DFT results

BiSbSe3 (R3m); PET-MAD-S 1.6+D3(BJ) (machine-learned potential); min. optical phonon freq. at Γ (imag. as negative) 45.62 cm^-1
silica (Pna21, No. 33); non-SCC DFTB (tight binding); min. optical phonon freq. at Γ (imag. as negative) 96.98 cm^-1
B20 cobalt monosilicide; SevenNet-l3i5 (machine-learned potential); min. optical phonon freq. at Γ (imag. as negative) 175.3 cm^-1
NiHf2 (Fm-3m); GGA-PBEsol; min. optical phonon freq. at Γ (imag. as negative) 151.1 cm^-1
löllingite-type ruthenium diarsenide, +1.5% strain applied along the [010] axis; SevenNet-0 (machine-learned potential); min. optical phonon freq. at Γ (imag. as negative) 65.99 cm^-1
wurtzite gallium nitride, +0.5% strain applied along the [11-20] axis; PET-OMat-S (machine-learned potential); min. optical phonon freq. at Γ (imag. as negative) 146.7 cm^-1
titanium zirconium vanadium silicide (TiZrVSi6) (P2, No. 3); PET-OMat-S (machine-learned potential); min. optical phonon freq. at Γ (imag. as negative) 122.6 cm^-1
Rh2O3 (R-3c); GGA-PBE; min. optical phonon freq. at Γ (imag. as negative) 187.2 cm^-1
potassium fluoride (Fm-3m, No. 225), -2% strain applied along the [001] axis; r2SCAN+D3(BJ)-ATM; min. optical phonon freq. at Γ (imag. as negative) 193.2 cm^-1; orientationally averaged electronic relative permittivity εr,∞ 1.954; directionally averaged long-wavelength refractive index 1.398; birefringence (ne − no) 0.004 [experimental value: unstrained KF (B1, Fm-3m): refractive index = 1.361 (at 578 nm); unstrained KF (Fm-3m): electronic permittivity = 1.85]
ordered In0.5Ga0.5Se0.5Te0.5 (P-6m2, No. 187), P = 1 GPa; PBE+D3(BJ); min. optical phonon freq. at Γ (imag. as negative) 22.37 cm^-1
CuAu-ordered Ga0.5In0.5P (P-4m2, No. 115); GGA-PBEsol; min. optical phonon freq. at Γ (imag. as negative) 78.49 cm^-1
strontium gallium arsenide (Sr6GaAs5) (P63/mcm, No. 193); PET-OMAD-S (machine-learned potential); min. optical phonon freq. at Γ (imag. as negative) 41.81 cm^-1
intermetallic Cd7Sn (P4/mmm, No. 123); LDA; min. optical phonon freq. at Γ (imag. as negative) 30.15 cm^-1
HfSnS2Se2 (P3m1, No. 156), +3% biaxial strain in (0001), no Poisson relaxation; PBE+D3(BJ); min. optical phonon freq. at Γ (imag. as negative) 21.23 cm^-1; orientationally averaged electronic relative permittivity εr,∞ 9.304; directionally averaged long-wavelength refractive index 3.050
frankdicksonite (barium fluoride); GGA-PBE; min. optical phonon freq. at Γ (imag. as negative) 170.1 cm^-1; orientationally averaged electronic relative permittivity εr,∞ 2.317 [experimental value: electronic permittivity = 2.16]
InTe (Fm-3m), -2.4% biaxial strain in the (001) plane; GGA-PBEsol; min. optical phonon freq. at Γ (imag. as negative) 53.46 cm^-1
tungsten disulfide (P63/mmc, No. 194), (0001) plane strained biaxially by +1%; PBE+D3(BJ); min. optical phonon freq. at Γ (imag. as negative) 29.58 cm^-1; orientationally averaged electronic relative permittivity εr,∞ 11.72 [experimental value: unstrained WS2 (3R, R3m): electronic permittivity = 6.8 (along c, 77 K, derived from reflectance at 0.83 um, liquid-nitrogen temperature)]
montroydite (mercuric oxide); PBE+D3(BJ); min. optical phonon freq. at Γ (imag. as negative) 35.41 cm^-1; orientationally averaged electronic relative permittivity εr,∞ 6.152
rutile tin dioxide (P42/mnm, No. 136), +3% biaxial strain in (001), no Poisson relaxation; rigid-ion Morse (force field); min. optical phonon freq. at Γ (imag. as negative) 163.5 cm^-1
zirconium titanium molybdenum nitride (ZrTi3MoN5) (R3m, No. 160); PET-OMat-S (machine-learned potential); min. optical phonon freq. at Γ (imag. as negative) 109.1 cm^-1
Ir3MgN (Pm-3m); PET-OMat-S (machine-learned potential); min. optical phonon freq. at Γ (imag. as negative) -153.7 cm^-1
intermetallic NbNi9In2 (P4/mmm, No. 123); PET-OMat-S (machine-learned potential); min. optical phonon freq. at Γ (imag. as negative) 85.78 cm^-1
Sn2CGe (Pmm2, No. 25); PET-OMAD-S (machine-learned potential); min. optical phonon freq. at Γ (imag. as negative) 56.33 cm^-1
SnZnSSe (R3m, No. 160); MACE-MPA-0 (machine-learned potential); min. optical phonon freq. at Γ (imag. as negative) 27.82 cm^-1